LDA gives Cs₂CdZrO₄ (I4̄) a calculated E_g (direct) of 3.140 eV.
PBE0 gives Mg₄STe₃ (Cm) ((001) in-plane biaxial strain of -1%) a calculated E_g (direct) of 3.446 eV.
HSE06+D3(BJ) gives bismuth selenobromide (P6₃mc) a calculated E_g (direct) of 1.927 eV. Experimentally, BiSeBr (Pnma) has a smallest direct gap of 1.54 eV (film, room-temperature photoluminescence peak).
LDA predicts that NaAlS2 (R3m) has a calculated E_g (direct) of 2.850 eV.
evGW0@r2SCAN predicts that GaAl₃P₃As (Pm) has a calculated E_g (direct) of 2.568 eV.
DD-PBE0 predicts that Cs₂PtH₄ (I4/mmm) has a calculated E_g (direct) of 5.103 eV.
r²SCAN gives In₃PS₃ (Cm) (lattice fixed to that of In₃AsS₃) a calculated E_g (direct) of 0.889 eV.
LDA predicts that nitrogen dioxide (Im3̄) has a calculated E_g (direct) of 2.825 eV.